First-principles data

At the revPBE level, TiPtSi (space group F-43m) (ε_biax = -1.6% in the (001) plane) shows a strain energy E_s of 5.475 meV per atom and an average in-plane stress (tensile positive) of -3.137 GPa.
At the PBE+D3 level, In (space group I4/mmm) shows a N(E) within ~0.2 eV of E_F of 0.468 states/eV per atom and a ⟨v_F⟩ of 14.41 10⁵ m/s.
At the DFT-PBE level, YScGaN3 (space group Imm2) shows a V/N of 12 Å³ per atom.
At the DFT-PBEsol level, Li2ZnTiH8 (space group P-1) (-1.5% uniaxial strain parallel to [001]) (remark: doubtful) shows an average electron effective mass of 1.48 m₀.
At the DFT-PBE level, SnSi3O8 (space group Cmmm) (ε_biax = -1% in the (001) plane) shows a V/N of 9 Å³ per atom.
At the DFT-PBEsol level, MgGaAlSe4 (space group I-4) (pressure: 1 GPa) shows an average electron effective mass of 0.20 m₀.
In the lab, BN (hexagonal (layered), P63/mmc) shows a smallest direct gap of 6.42 eV (film, 300 K, photocurrent excitation spectroscopy). At the GW (G₀W₀@PBEsol) level, BN (space group P63/mmc) (ε_biax = +1.2% in the (0001) plane) shows a calculated minimum direct band gap of 5.141 eV.
According to MACE-MPA-0 (machine-learned potential), ZrHf5C6 (space group C2/m) (remark: without LO-TO splitting) has a highest Γ-point phonon frequency of 649 cm-1.
At the DFT-PBEsol level, YFeO3 (space group Pm-3m) shows a softest optical mode frequency at q = 0 (negative if unstable) of -107.1 cm-1.
At the DFT (LDA) level, Lu2Pd2Pb (space group P4/mbm) (remark: doubtful: it includes the strain energy of another functional's geometry) shows a heat of formation of -0.8 eV per atom.
As measured, ZrSi (FeB type, Pnma) has a formation enthalpy of -37 kcal/mol (298 K). At the SevenNet-l3i5 (machine-learned potential) level, beta-ZrSi (space group Cmcm) shows a heat of formation of -0.9 eV per atom.
At the AM05 level, WMoO6 (space group Fm-3m) (remark: doubtful: it includes the strain energy of another functional's geometry) shows a heat of formation of -2.0 eV per atom.
According to EAM (force field), Co5PdNi4 (space group P3m1) (ε_biax = -2.25% in the (0001) plane) has a V/N of 11 Å³ per atom.
According to DFT-PBEsol, TaMo2CN2 (space group P-6m2) (with the lattice vectors of TaNb2CN2) has a mean nearest-neighbor separation of 2.223 Å and a mean distance between the molybdenum site and the 6 closest atoms of 2.222 Å.
At the optB88-vdW level, ZrTiC2 (space group Pmmn) shows a heat of formation of -0.8 eV per atom.
At the DFT (LDA) level, Pt3S4Se2 (space group P-3m1) (remark: doubtful) shows a N(E) within ~0.2 eV of E_F of 0.175 states/eV per atom.
According to DFT-PBEsol, SrCaTi2O6 (space group Imm2) (remark: doubtful: it includes the strain energy of another functional's geometry) has a heat of formation of -3.2 eV per atom.
At the PET-MAD-S 1.6 (machine-learned potential) level, ZrTiO4 (space group Pmma) (-4.5% biaxial strain in the (001) plane) shows a V/N of 12 Å³ per atom.
At the vdW-DF-C09 level, HfV2O6 (space group C222) (ε_biax = -3% in the (100) plane) shows a N(E) within ~0.2 eV of E_F of 0.267 states/eV per atom, a spin polarization P close to the Fermi level of 95.50 % and a largest single-site spin moment (m_max) of 0.915 μB.
According to DFT-HSE06, CdSnCl4 (space group C2/m) (with the lattice vectors of PbSnCl4) has a calculated VBM–CBM gap of 3.9 eV.
At the DFT-PBEsol level, Zr3HfO8 (space group Pmm2) shows a calculated VBM–CBM gap of 4.1 eV.
At the AM05 level, KCdSb (space group P4/nmm) (remark: doubtful) shows a softest optical mode frequency at q = 0 (negative if unstable) of 37.16 cm-1.
At the DFT-r2SCAN level, BiSbO4 (space group P-4m2) shows a N(E) within ~0.2 eV of E_F of 0.199 states/eV per atom.
At the DFT-PBE level, Cs2Rb2Cl3Br (space group P4mm) (ε_biax = +1.6% in the (100) plane) shows a V/N of 37 Å³ per atom.